Formula & Space group & Case & Functional & Remark & Calculated direct gap E$_{g}$,dir [eV] & measured \\
\hline
moschelite (HgI) & - & - & HSE03 & - & 2.453 & - \\
rhombohedral SnCdTe$_{2}$ & #160 & - & HSE06@PBE & doubtful: the step to a band edge, which was taken from another method's bands, may not hold here & 0.398 & - \\
tetragonal PbCaHf$_{2}$O$_{6}$ & #123 & - & PBEsol+U & - & 2.967 & - \\
WMoS2Se2 & - & sheet & SCAN & - & 1.568 & - \\
wurtzite LiF & P63mc & - & vdW-DF-cx & - & 7.362 & LiF (Fm-3m): band gap = 13.6 eV (direct) \\
tetragonal HfO$_{2}$ & - & 2 GPa & GW (G0W0@LDA) & - & 6.452 & HfO2 (phase not stated) at ambient pressure: smallest direct gap = 5.9 eV \\
Ag2ZnC4N4S4 & C2/c & +1.5% uniaxial strain along [100] & HSE06@PBE & - & 4.360 & - \\
orthorhombic AgSe$_{2}$NbO$_{7}$ & #63 & - & PBE+D3(BJ) & - & 1.544 & band gap = 3.12 eV (powder, 295 K, diffuse reflectance) \\